Calculated properties

LiCuAs3P (space group P21) was studied in hybrid DFT (HSE06), where its calculated direct gap Eg^dir equals 1.20 eV.
Within hybrid DFT (HSE06), ordered AgMg2.5Cd1.5I9 (space group P321) is found to have a calculated direct gap Eg^dir of 3.45 eV.
Within HSEsol, ordered NaInSb3.5As0.5 (space group P21/m) is found to have a calculated direct gap Eg^dir of 0.69 eV, a ρ_calc of 5.42 g/cc and an energy relative to competing phases of 24 meV atom⁻¹.
Within hybrid DFT (HSE06), NaAuO2 (space group Cmcm) is found to have a calculated direct gap Eg^dir of 3.35 eV.
Sr4BiSbTe (space group I212121) was studied in hybrid DFT (HSE06), where its calculated direct gap Eg^dir equals 1.83 eV.
BeW6O12 (space group P1) was studied in hybrid DFT (HSE06), where its calculated direct gap Eg^dir equals 2.47 eV.
Within r2SCAN+U, AlVWO6 (space group Pbcn) is found to have a calculated direct gap Eg^dir of 1.38 eV.
NaN5 (space group C2/c) was studied in hybrid DFT (HSE06), where its calculated direct gap Eg^dir equals 7.48 eV.
Sr2GaNbO6 (space group Fm-3m) was studied in PBE0, where its calculated direct gap Eg^dir equals 5.72 eV, its calculated electronic band gap Eg with SOC included equals 5.68 eV, its ρ_calc equals 5.89 g/cc and its energy relative to competing phases equals -7 meV atom⁻¹. Experimentally, Sr2GaNbO6 (I4/m) has a band gap of 3.8 eV (powder, diffuse reflectance).
Within hybrid DFT (HSE06), CdZnInOF5 (space group Pc) is found to have a calculated direct gap Eg^dir of 3.79 eV.
Within hybrid DFT (HSE06), KAlTaN3 (space group Cc) is found to have a calculated direct gap Eg^dir of 3.48 eV and a calculated electronic band gap Eg with SOC included of 3.47 eV.
CaO2 (space group Pnnm) was studied in hybrid DFT (HSE06), where its calculated direct gap Eg^dir equals 5.65 eV.
BNH (space group Cm) was studied in hybrid DFT (HSE06), where its calculated direct gap Eg^dir equals 5.41 eV.
La6MoO12 (space group R-3) was studied in hybrid DFT (HSE06), where its calculated direct gap Eg^dir equals 3.93 eV, its ρ_calc equals 6.18 g/cc and its energy relative to competing phases equals 17 meV atom⁻¹.
Ca4SnTe5 (space group R-3m) was studied in hybrid DFT (HSE06), where its calculated direct gap Eg^dir equals 2.00 eV.
Within r2SCAN+U, Sr6Ni5O15 (space group P321) is found to have a calculated direct gap Eg^dir of 1.36 eV.